At the r2SCAN meta-GGA level, Al₇Co₂Fe₂ (C2/m, No. 12) shows a modulus of elasticity in shear of 91 GPa and a tensile modulus of 223 GPa.
According to r2SCAN+rVV10, CrB-type YGe (Cmcm, No. 63) has a K0 of 88 GPa.
At the r2SCAN meta-GGA level, the (101) surface plane of Nd₃SbO₇ (Cmcm, No. 63) (remark: 4f levels left out) shows an ionization potential (IP) of 5.96 eV.
At the r2SCAN+rVV10 level, the V_Te (q = 0) defect in Ag₂BaTe₂ (Pnma, No. 62) shows a M_tot(with vacancy) − M_tot(pristine) of 0.00 μB.
According to HSE06 hybrid DFT, Al₂Na₇Sb₅ (P2₁/m, No. 11) has a theoretical min. direct gap of 0.92 eV and a theoretical band gap including spin-orbit coupling of 0.73 eV.
According to r2SCAN meta-GGA, the (100) surface plane of NaCl-type stannous selenide has a ΔE_ads of undissociated CO₂ at the r²SCAN level of -0.11 eV.
According to r2SCAN meta-GGA, MoPd₂₃Sr₈O₃₂ (I4̄m2, No. 119) has a magnetization M of 0.03 μB per atom.
At the r2SCAN meta-GGA level, the (131) surface plane of Sc₆SbS₅ (C2/m, No. 12) shows a specific surface energy of 0.54 J/m^2.
According to HSE06 hybrid DFT, Ti₈Ca₇SrO₂₄ (I4̄m2, No. 119) has a mean atomic volume of 11.2 Å³ per atom.
At the r2SCAN meta-GGA level, ZnPd₃ (I4/mmm, No. 139) shows a ΔHf of -0.34 eV atom⁻¹.
According to the study of doping limits (r2SCAN+rVV10, against HSE06's band edges), Ge₄Se₉ (Pca2₁, No. 29) has an n-type doping limit below the conduction band minimum of 0.159 eV and an E_pin(p-type) − E_VBM of 0.09 eV.
According to r2SCAN meta-GGA, the (011̄) surface plane of Pd₁₃B₂ (P1̄, No. 2) has a specific surface energy of 1.70 J/m^2.
According to r2SCAN+rVV10, RhSb7Te16F48 (P1) has a ΔHf of -1.94 eV atom⁻¹.
According to r2SCAN meta-GGA, the (111̄) surface plane of eta′-Sn₅Cu₆ has a specific surface energy of 0.92 J/m^2.
At the r2SCAN meta-GGA level, a neutral N vacancy in Mg2TaN3 (C2/m) shows a M_tot(with vacancy) − M_tot(pristine) of 0.00 μB.
At the HSE06 hybrid DFT level, NaGeTaO5 (C2/c) shows a mean atomic volume of 13.0 Å³ per atom. In the lab, it shows a volume of 12.88 Å³/atom (295 K, diffraction).